r2SCAN meta-GGA predicts that LaBCrO5 [P31] has a highest spin moment of any atom of 1.890 μ_B.

DFT (PBE) gives sodalite-type MgO (remark: without LO-TO splitting) a highest optical phonon frequency at Γ of 671 cm⁻¹. In the lab, MgO (rocksalt, Fm-3m) shows a highest zone-centre phonon of 396.5 cm⁻¹ (single crystal, 295 K, infrared reflectance).

DFT (PBEsol) predicts that AlNiW2 [Pmm2] (at 8 GPa) has an atomic volume of 13.6 Å^3/atom.

HSE06@PBE gives HfSSe [P3m1] (-1.5% uniaxial strain along [0001]) a calculated Eg of 1.37 eV.

HSE06 hybrid DFT predicts that Al3C3Y [P63/mmc] has a calculated Eg of 0.61 eV.

vdW-DF-cx gives a sheet of BiSbSe3 (remark: doubtful) a VBM depth below vacuum of 5.73 eV.

PET-MAD-S 1.6 (machine-learned potential) predicts that Ga2N3Sc [Cm] has a formation energy per atom of -1.04 eV/atom.

DFT (PBE) predicts that As2GeKNa [Ima2] has a formation energy per atom of -0.33 eV/atom.

DFT (PBEsol) gives Li4N2Sr [I41/amd] a formation energy per atom of -0.51 eV/atom.

SevenNet-l3i5 (machine-learned potential) predicts that Ag2ClH [R-3m] has an atomic volume of 16.0 Å^3/atom.

DFT (PBEsol) predicts that As2Mg4P2Pb [P4/mmm] has an atomic volume of 24.3 Å^3/atom.

DFT (PBE) predicts that CaMgSeTe [R3m] has a K0 of 47 GPa.

DFT (PBEsol) predicts that M-type LuO4Ta (remark: doubtful) has a lattice parameter b of 10.78 Å and a ⟨d⟩ from the Lu site to its 8 NNs of 2.309 Å.

DFT (PBEsol) predicts that Co3Fe2Pt3 [P-4m2] (on the lattice of Fe2Co3Ni3) has a net magnetization of 1.19 Bohr magnetons per atom.

DFT (PBE) gives LiAlO2 [P3m1] a static dielectric constant of 7.8.

BLYP gives ThBi2 [P4/nmm] (at 1 GPa) (remark: doubtful) a DOS near EF (about ±0.2 eV) of 0.425 states/eV per atom.

PBE+U gives NiO4S [Cmcm] a formation energy per atom of -1.72 eV/atom. Experiment gives it a formation enthalpy of -891 kJ/mol.

DFT (PBE) predicts that FePt5 [P-3m1] has a DOS near EF (about ±0.2 eV) of 1.249 states/eV per atom, a degree of spin polarisation around EF of -2.38 % and a highest spin moment of any atom of 2.979 μ_B.

DFT (PBE) gives LiSr2CBr [P4/mmm] a density ρ of 3.603 g/cm³, a mean NN distance of 2.627 Å, a unit-cell parameter a of 5.487 Å, a cell parameter along the c axis of 4.197 Å and a ⟨d⟩ from the Li site to its 2 NNs of 2.098 Å.

DFT (PBE) predicts that PtMnSi [F-43m] has a DOS near EF (about ±0.2 eV) of 0.427 states/eV per atom, a mean magnitude of the group velocity on the Fermi surface of 5.040 10⁵ m/s, a degree of spin polarisation around EF of 38.92 %, a shear modulus (VRH average) of 28.80 GPa, an E_Hill of 80.84 GPa and an elastic stiffness coefficient c11 of 164.0 GPa.

optB88-vdW gives Se5Sn4Te3 [Cm] an atomic volume of 32.1 Å^3/atom.

DFT (PBE) gives zeta-Nb2O5 (-1% uniaxial strain along [010]) a distance from niobium to the furthest atom in its first coordination sphere of 2.245 Å and a mean strain normal to the load axis of 0.258 %.

GFN1-xTB (tight binding) predicts that W3MoSe8 [Pmm2] (+3.6% uniaxial strain along [010], other dimensions held) has an E_strained − E_unstrained of 4.717 meV atom⁻¹ and a uniaxial normal stress (compression negative) of 1.945 GPa.

BLYP predicts that rock-salt AsLa [Fm-3m] (-1.5% biaxial strain in the (110) plane) (remark: doubtful: the gap is so narrow that the bands may be crossed or inverted) has a calculated Eg^dir of 0.307 eV.